Within rev-vdW-DF2, WMo$_3$Se$_8$ (Pm) is found to have a density of states within about 0.4 eV of the Fermi energy of 0.286 states/eV per atom. Within PBE, ScMo$_2$Cr (P2/m) is found to have a formation energy of 0.23 eV per atom. Ti$_2$TaRu$_3$ (Cmmm) was studied in PET-OMAD-S (machine-learned potential), where its min. optical phonon freq. at Γ (imag. as negative) equals 91.23 cm⁻¹. Hg$_2$Cd$_2$O$_3$S (P4/mmm) was studied in MACE-MPA-0 (machine-learned potential) (remark: without LO-TO splitting), where its maximum zone-center phonon frequency (no LO-TO splitting) equals 461 cm⁻¹. CoB (cobalt monoboride) (Cmcm) (+1.2% uniaxial strain parallel to [100]) was studied in PBE, where its min. optical phonon freq. at Γ (imag. as negative) equals 184.8 cm⁻¹. 24R-silicon carbide was studied in PBEsol, where its atomic volume equals 10.3 Å³ per atom. As measured, SiC (R3m) has a volume of 10.37 Å³/atom (24-layer polytype, diffraction). olivine LMP (under biaxial strain of +1.2% in the (001) plane) was studied in PBE, where its lattice constant a equals 10.66 angstrom, its cell parameter along the b axis equals 6.225 angstrom, its c equals 4.744 angstrom, its density ρ equals 3.309 g/cm^3, its average nearest-neighbor distance ⟨d$_{NN}$⟩ equals 1.726 angstrom and its shortest P–neighbor distance in the first coordination shell equals 1.539 angstrom. Experiment gives LiMnPO4 (olivine, Pnma) a = 10.456 Å (powder XRD, on the paper's own axes). Experiment gives unstrained LiMnPO4 (lithiophilite, Pnma) a density of 3.34 g/cm³ (specific gravity). HfTi8 (Amm2) (+1% biaxial strain in the (001) plane) was studied in PBEsol, where its atomic volume equals 17.2 Å³ per atom. Within Stillinger-Weber (force field), wurtzite CdTe (P63mc) (remark: without LO-TO splitting) is found to have a maximum zone-center phonon frequency (no LO-TO splitting) of 204 cm⁻¹. Measurements on CdTe (F-43m) find a highest zone-centre phonon of 141 cm⁻¹ (Raman scattering). Within PBE, RuCoAgAl (F$\bar{4}$3m) (constrained to the RuRhAgAl lattice) is found to have a calculated band gap E$_g$ of 0.00 eV. InAlSb$_2$ (F$\bar{4}$3m) was studied in PET-OMat-S (machine-learned potential), where its formation energy equals -0.11 eV per atom. MoCSi (I4mm) (+1.6% biaxial strain in the (001) plane) was studied in PBEsol, where its out-of-plane strain normal to (001) equals -0.462 %. Within PBEsol, VMoN2 (P4/mmm) (at 6 GPa) is found to have an atomic volume of 9.1 Å³ per atom. Within PBEsol, MnSe (manganese(II) selenide) (R$\bar{3}$m) (under biaxial strain of +1.5% in the (0001) plane) is found to have an atomic volume of 18.9 Å³ per atom. Experiment gives unstrained MnSe (P63mc) a volume of 24.70 Å³/atom (diffraction). Sr2VReS6 (Fm-3m) was studied in PBEsol, where its atomic volume equals 20.1 Å³ per atom. Within PBE, LiAg (P3m1) (+1% uniaxial strain parallel to [11$\bar{2}$0]) is found to have a density of states within about 0.2 eV of the Fermi energy of 0.342 states/eV per atom and an average band velocity magnitude at E$_F$ of 9.545 10⁵ m/s.